Calculated properties

titanium oxide (Ti3O) [R-3c, #167] | SevenNet-0 (machine-learned potential) | volume per atom: 13.9 Å³/atom [experiment: Ti3O (P-31c): volume 13.72 Å³/atom (diffraction)]
Sr4BiMoH4 [Cmmm] | BEEF-vdW | E_f: -0.20 eV atom⁻¹
gold arsenide (AuAs) [P21/m, #11], cell parameters taken from AuSb | HSE06 hybrid DFT | mean density of states in a window of roughly ±0.2 eV centred on E_F: 0.329 states/eV per atom | mean carrier speed at the Fermi energy: 8.634 10⁵ m/s
Ag2ZnSnSe3S [Cm, #8] | r2SCAN meta-GGA | calculated minimum vertical band gap: 0.212 eV
W-Ru-Pt-Ni compound WRuPtNi [Pmmm, #47] | WC | calculated E_gap: 0.00 eV
Sc3N2S [Immm, #71] | DFT (PBEsol) | mean density of states in a window of roughly ±0.2 eV centred on E_F: 0.224 states/eV per atom | Hill shear modulus: 110.2 GPa | Young's modulus (Voigt–Reuss–Hill average): 268.6 GPa | Voigt-Reuss-Hill Poisson ratio ν_VRH: 0.219 | speed of sound (longitudinal, polycrystalline): 8.619 km/s | v_t (polycrystal): 5.168 km/s
barium titanium sulfide (Ba3Ti2S6) [I4/mmm, #139], +1% (001) biaxial strain, out-of-plane dimension fixed | DFT (PBEsol) | mean density of states in a window of roughly ±0.4 eV centred on E_F: 0.640 states/eV per atom | spin polarization near E_F: 12.84 % | max. atomic spin moment m_s: 0.146 μB | elastic strain energy: 2.408 meV per atom | mean biaxial stress (tension positive): 1.579 GPa
SrZnB2O5 [C2, #5] | DFT-LDA | calculated E_gap: 3.57 eV
Pd-Ni-Ag-Sn compound PdNiAgSn [I-4m2, #119], cell parameters taken from PdNiCuSn | HSEsol | calculated E_gap: 0.00 eV
sodium potassium chloride (NaK2Cl3) [I4/mmm, #139] | DFT (PBEsol) | volume per atom: 27.9 Å³/atom
Ag2WS4 [I-42m] | rVV10 | highest Γ-point phonon frequency of the simulation cell: 426.5 cm^-1
rhodium platinum indium boride (Rh2PtInB) [P4/mmm, #123] | DFT (PBEsol) | incompressibility: 218 GPa
barium yttrium silver sulfide (Ba2YAg5S6) [C2/m, #12], biaxially strained by +1% in the (010) plane | r2SCAN meta-GGA | softest optical mode frequency at q = 0 (negative if unstable): 31.87 cm^-1
MgNi2In [P63/mmc] | DFT (PBEsol) | softest optical mode frequency at q = 0 (negative if unstable): 88.45 cm^-1 | e-ph resistivity at 300 K (I ∥ ab): 11.52 uOhm cm | c-axis electron-phonon resistivity at 300 K: 10.03 uOhm cm | EPC constant λ: 0.334 | mean free path l_e of conduction electrons at 300 K: 9.404 nm
Cu2HgSiSTe3 [Cm, #8] | r2SCAN meta-GGA | E_f: -0.22 eV atom⁻¹
Na2YAgI2Br4 [P1, #1] | r2SCAN meta-GGA (remark: doubtful: the cell and its end members may not have kept one structure) | mixing enthalpy with respect to R3 Na2YAgI6 and R3 Na2YAgBr6: 0.358 meV per atom
SrGeV2O8 [P-3, #147] | r2SCAN meta-GGA | calculated E_gap: 3.62 eV
ZrTi2SSe5 [P3m1] | rVV10 (remark: without LO-TO splitting) | highest-frequency Γ mode without LO–TO splitting: 322 cm^-1
P2Se5 [Fdd2, #43] | DFT (PBEsol) (remark: without LO-TO splitting) | highest-frequency Γ mode without LO–TO splitting: 380 cm^-1
Lu-Cu-Au compound LuCu4Au [F-43m, #216] | MACE-MPA-0 (machine-learned potential) | softest optical mode frequency at q = 0 (negative if unstable): 71.07 cm^-1
Fe-Co-Ni compound Fe6Co3Ni [Amm2, #38] | PET-OMat-S (machine-learned potential) (remark: doubtful: the cell and its end members may not have kept one structure) | mixing enthalpy with respect to Fmmm Fe3Co2 and Fmmm Fe3Ni2: 23.45 meV per atom
scandium magnesium antimonide (ScMg2Sb) [P4/mmm, #123] | DFT (PBEsol) | mean density of states in a window of roughly ±0.2 eV centred on E_F: 0.627 states/eV per atom | mean carrier speed at the Fermi energy: 4.989 10⁵ m/s | Drude ħω_p (rms average over x, y and z): 5.366 eV | ω_p (basal plane): 5.516 eV | c-axis Drude plasma frequency: 5.054 eV | direction-averaged ρλ: 10.99 10⁻¹⁶ Ω m²
scandium gallium aluminum nitride (ScGa2AlN4) [Pmm2, #25], uniaxial [100] strain of +3% | DFT (PBEsol) | volume per atom: 12.0 Å³/atom
Zr-Mo-Al-Ga compound Zr4Mo4Al3Ga [Amm2, #38], biaxially strained by +1.2% in the (001) plane | HSE06 hybrid DFT | volume per atom: 18.2 Å³/atom